DFT results

* ordered AlP$_{0.5}$As$_{0.5}$ in #156, uniaxially strained by -2.4% along [0001]: GW (G₀W₀@PBE) calculated band gap 2.33 eV
* MnCl2 in C2/m, -1% uniaxial strain along [100]: rev-vdW-DF2 calculated band gap 1.70 eV
* PbPS3, sheet, +2% biaxial strain in its plane: PBEsol calculated band gap 1.67 eV
* NbPtS$_{4}$ in #12, at 3 GPa: HSE06 calculated band gap 1.20 eV
* BaSnS$_{2}$ in #14: B3LYP calculated band gap 2.86 eV; vs expt.: band gap = 2.4 eV (monoclinic)
* Sc$_{3}$In$_{3}$AlN$_{7}$ in #8, under biaxial strain of +2% in the (001) plane: mBJ calculated band gap 2.20 eV
* disilicon dinitride oxide in #36, under biaxial strain of -4.5% in the (010) plane: r2SCAN calculated band gap 6.28 eV
* zirconium(IV) selenide, free-standing 2D crystal: revPBE calculated band gap 0.58 eV
* MgSiAs2 in Pna21: PBE calculated band gap 1.41 eV; vs expt.: MgSiAs2 (I-42d): band gap = 1.83 eV
* Zn$_{3}$CdS$_{2}$SeTe in #8: HSE06@PBE calculated band gap 1.26 eV
* CsRbCa2Cl6 in P4/mmm, on the lattice of CsRbPb2Cl6: PBE calculated band gap 4.84 eV
* ordered Sn$_{0.6}$Ge$_{0.4}$ in #166: LDA (VWN) calculated band gap 0.00 eV
* GaAlNP in #160, using the GaAlNAs cell parameters: TPSS calculated band gap 0.00 eV
* SnSi3Ge4 in Amm2, +2.4% biaxial strain in the (010) plane, other dimensions held: PBE calculated band gap 0.00 eV
* TaNbBi2 in Pc: PBE calculated band gap 0.00 eV
* BiSbSTe$_{2}$, free-standing 2D crystal, in-plane ε$_{xx}$ = ε$_{yy}$ = -1%: HSE06 calculated band gap 1.25 eV
* zirconium silicon telluride in #129, uniaxially strained by -3% along [110]: optB88-vdW calculated band gap 0.00 eV
* SbGaNAs in #156: PBEsol calculated band gap 0.00 eV
* Ca$_{2}$ZrTiO$_{6}$ in #87: LDA calculated band gap 2.80 eV
* SnZnO$_{2}$ in #11: PBEsol+D3(BJ) calculated band gap 0.92 eV
* divanadium trioxide in #62: TPSS calculated band gap 0.00 eV; vs expt.: V2O3 (monoclinic, antiferromagnetic insulator, C2/c): band gap = 0.75 eV (single crystal, optical conductivity)
* Y2Te2S in R-3m: HSEsol calculated band gap 0.64 eV
* LiLaCdP$_{2}$ in #47, at 10 GPa: PBE calculated band gap 0.00 eV
* KLaSn$_{2}$O$_{6}$ in #123: GW (G₀W₀@PBE) calculated band gap 2.34 eV